Cs₂NaAlP₂ (space group Ibam) was studied in vdW-DF3-opt2, where its V/N equals 28 A^3/atom. Sr₂Pd (space group Pa-3) was studied in r2SCAN meta-GGA, where its V/N equals 36 A^3/atom. Rh₂AgSn (space group Fm-3m) was studied in r2SCAN meta-GGA, where its V/N equals 16 A^3/atom. HfGeH (space group Cmcm) was studied in r2SCAN meta-GGA, where its V/N equals 13 A^3/atom. Within r2SCAN+rVV10, La₃Si₃Cl₂ (space group C2/m) is found to have a V/N of 25 A^3/atom. Within r2SCAN meta-GGA, Nb₃Pt₄Sn₄ (space group Pmm2) is found to have a V/N of 22 A^3/atom. SrPdAg₄ (space group Cmmm) was studied in r2SCAN meta-GGA, where its V/N equals 21 A^3/atom. Within r2SCAN meta-GGA, Sr₃SnS₄ (space group Pm-3m) is found to have a V/N of 27 A^3/atom. TaO2 (space group P21/c) was studied in r2SCAN+rVV10, where its V/N equals 12 A^3/atom. Experiment gives TaO2 (I41/a) a volume of 11.31 Å³/atom (diffraction). Within r2SCAN meta-GGA, NiIr3Be2 (space group Cmcm) is found to have a V/N of 11 A^3/atom. OsIr₃Al₄ (space group Im-3m) was studied in r2SCAN meta-GGA, where its V/N equals 13 A^3/atom. Within HSE06+D3, CuI (space group P-3m1) is found to have a V/N of 25 A^3/atom. In experiments on CuI (F-43m), the volume is 29.08 Å³/atom (diffraction). Within DFT (PBEsol), RbCd₂Sb₂ (space group I4/mmm) is found to have a V/N of 30 A^3/atom. Within r2SCAN meta-GGA, Ti₂AuN MAX phase is found to have a V/N of 13 A^3/atom. Within DFT (PBEsol), Sr₂PtSiC₆ (space group P-6m2) is found to have a V/N of 15 A^3/atom. Within r2SCAN meta-GGA, Fe2N (space group P-1) is found to have a V/N of 10 A^3/atom. In experiments on Fe2N (P-31m), the volume is 9.75 Å³/atom (diffraction). SrCuScSe₃ (space group Cmcm) was studied in HSE06 hybrid DFT, where its V/N equals 23 A^3/atom. Within r2SCAN+rVV10, tetragonal CsPbCl₃ is found to have a V/N of 35 A^3/atom. Experiment gives CsPbCl3 (Pm-3m) a volume of 35.22 Å³/atom (diffraction). LaRu2As2 (space group I4/mmm) was studied in r2SCAN meta-GGA, where its V/N equals 19 A^3/atom. Within r2SCAN+rVV10, YBiO₂Br₂ (space group Pmma) is found to have a V/N of 20 A^3/atom. Within DFT (PBEsol), NaAlGe (space group P4/nmm) is found to have a V/N of 21 A^3/atom. In experiments on it, the volume is 21.46 Å³/atom (diffraction). Within HSE06 hybrid DFT, Zr(BO3)F (space group P21/m) is found to have a V/N of 14 A^3/atom. Cs₂LiLaI₆ (space group I4/m) was studied in r2SCAN+rVV10, where its V/N equals 44 A^3/atom. Li₂SiF₆ (space group Immm) was studied in r2SCAN+rVV10, where its V/N equals 13 A^3/atom.